First-principles data

With r2SCAN+rVV10, we obtain for LiInTeS [I2_12_12_1] a volume of 27.1 Å³/atom. Calculations on Li2In5 [P4/mbm] with phonons alone in r2SCAN, at 300 K yield a mean free path of electrons at 300 K in r2SCAN of 6.2 nm. With DFT (r2SCAN), we obtain for Ho2Pt5Si2 [P4/mmm] a shear modulus of 61 GPa and a Young's modulus of 163 GPa. Calculations on NiRu3Al4 [Pmmm] with anisotropic Eliashberg theory in r2SCAN yield a superconducting temperature by anisotropic Eliashberg theory in r2SCAN, with any correction for spin-orbit coupling of 0.0 K. With a calculation of effective masses (r2SCAN on HSE06's structure, without spin-orbit coupling), we obtain for InPS4 [I-4] a holes' distance to the next band at their edge of 0.57 eV. With r2SCAN+rVV10, we obtain for TiSBr(001) [Pmmn] a work function of 5.32 eV. With DFT (r2SCAN), we obtain for HfW7 [P4/mmm] a shear modulus of 128 GPa and a Young's modulus of 335 GPa. In experiments on YPdSb (F-43m), the thermal conductivity is 2.4 W/(m K) (300 K, lattice part). Calculations on half-Heusler YPdSb with DFT (r2SCAN) yield a lattice thermal conductivity along a at 300 K by the Boltzmann equation in r2SCAN of 7.14 W/(m K), a lattice thermal conductivity along b at 300 K by the Boltzmann equation in r2SCAN of 7.14 W/(m K), a lattice thermal conductivity along c at 300 K by the Boltzmann equation in r2SCAN of 7.14 W/(m K), a free path beyond which half of the heat is carried at 300 K by the Boltzmann equation in r2SCAN of 28.1 nm, a mean lattice thermal conductivity with one isotope of each element at 300 K by the Boltzmann equation in r2SCAN of 7.31 W/(m K) and a share of the heat-carrying phonons' scattering that is by four-phonon collisions at 300 K by the Boltzmann equation in r2SCAN of 10.0 %. With DFT (r2SCAN), we obtain for HfNb3C4 [C2/m] a shear modulus of 210 GPa and a Young's modulus of 510 GPa. Calculations on PbPdF6 [R-3] with hybrid DFT (HSE06) yield a calculated band gap of 3.42 eV. Calculations on RbLiCdSe2 [I-4m2] with Boltzmann equation in r2SCAN yield a ratio of the best direction's lattice thermal conductivity to the worst's at 300 K by the Boltzmann equation in r2SCAN of 2.04, a lattice thermal conductivity in its worst direction at 300 K by the Boltzmann equation in r2SCAN of 0.67 W/(m K), a mean width of the phonons, as a share of their frequency, in r2SCAN at 300 K of 5.3 % and a mean lattice thermal conductivity at 300 K by the Boltzmann equation in r2SCAN of 1.13 W/(m K). With DFT (r2SCAN), we obtain for ScZrN2 [R-3m] a spread of the superconducting gap over the Fermi surface in r2SCAN, with any correction for spin-orbit coupling of 36 %, a London penetration depth without defects in r2SCAN, with any correction for spin-orbit coupling of 37 nm, a coherence length without defects in r2SCAN, with any correction for spin-orbit coupling of 186 nm, a product of λ and the phonons' mean square energy in r2SCAN, with any correction for spin-orbit coupling of 1150 meV² and a logarithmic mean energy of the phonons that couple in r2SCAN, with any correction for spin-orbit coupling of 39.3 meV. Calculations on Sr2CuGeSi2 [Fmmm] with isotropic Eliashberg theory in r2SCAN yield a superconducting temperature by isotropic Eliashberg theory of 0.0 K. With DFT (r2SCAN), we obtain for B2 ZrZn a density of 7.09 g/cm³, a cohesive energy of 3.90 eV/atom and a states at Fermi level of 0.158 per eV per atom. With Boltzmann equation in r2SCAN+rVV10, with Se's mass set to 127.6, we obtain for ordered CdTe0.5Se0.5 [P-4m2] (temperature: 300, mass of: Se, mass: 127.6) a share of the lattice thermal conductivity that is tunnelling between modes at 300 K by the Boltzmann equation in r2SCAN, with one element's mass changed of 1.86 %, a share of the heat-carrying phonons' scattering that is by four-phonon collisions at 300 K by the Boltzmann equation in r2SCAN, with one element's mass changed of 33.0 %, a free path beyond which half of the heat is carried at 300 K by the Boltzmann equation in r2SCAN, with one element's mass changed of 74.3 nm, a lattice thermal conductivity along a at 300 K by the Boltzmann equation in r2SCAN, with one element's mass changed of 3.78 W/(m K), a lattice thermal conductivity along b at 300 K by the Boltzmann equation in r2SCAN, with one element's mass changed of 3.78 W/(m K) and a lattice thermal conductivity along c at 300 K by the Boltzmann equation in r2SCAN, with one element's mass changed of 3.52 W/(m K). With DFT (r2SCAN), we obtain for CaGeN [C2/m] a shear modulus of 39 GPa and a Young's modulus of 98 GPa. With DFT (PBEsol), we obtain for Cd3BeS4 [I-42m] (temperature: 300) a lattice thermal conductivity along c at 300 K by the Boltzmann equation in PBEsol of 6.26 W/(m K). Calculations on ordered Ga1.75Al0.25O3 [P-1] with DFT (r2SCAN) yield a lattice thermal conductivity along a at 300 K by the Boltzmann equation in r2SCAN of 12.40 W/(m K), a lattice thermal conductivity along b at 300 K by the Boltzmann equation in r2SCAN of 12.69 W/(m K), a lattice thermal conductivity along c at 300 K by the Boltzmann equation in r2SCAN of 14.30 W/(m K), a free path beyond which half of the heat is carried at 300 K by the Boltzmann equation in r2SCAN of 107.4 nm, a mean lattice thermal conductivity with one isotope of each element at 300 K by the Boltzmann equation in r2SCAN of 13.30 W/(m K) and a share of the heat-carrying phonons' scattering that is by four-phonon collisions at 300 K by the Boltzmann equation in r2SCAN of 3.0 %. With r2SCAN0, we obtain for CBTS [P3_121] a formation energy of -1.07 eV/atom. With DFT (r2SCAN), we obtain for Ti2ZnN MAX phase a spin polarisation of the current, negative for the minority spin of 0.00 %, a lowest plasma frequency of any direction of 2.64 eV, a highest plasma frequency of any direction of 4.01 eV, a resistivity times mean free path of 14.9 10⁻¹⁶ Ω m², a resistivity times mean free path, along the best axis of 12.2 10⁻¹⁶ Ω m² and a resistivity times mean free path, along the worst axis of 26.9 10⁻¹⁶ Ω m². Calculations on geikielite (MgTiO3) [R-3] with HSE06+D3 yield a magnetic moment of 0.00 μB/atom. With hybrid DFT (HSE06), we obtain for AgMg2GaS4 [I-42m] a calculated least direct gap of 3.34 eV. Calculations on the (11-20) surface of Co2Al2Si [P-3m1] (no spin) with DFT (r2SCAN) yield a work function of 4.83 eV. With DFT (r2SCAN), we obtain for Hf2ZrN [Immm] a root-mean-square Fermi velocity of 4.17 10⁵ m/s, a plasma frequency along a of 4.10 eV, a plasma frequency along b of 3.14 eV and a plasma frequency along c of 3.15 eV.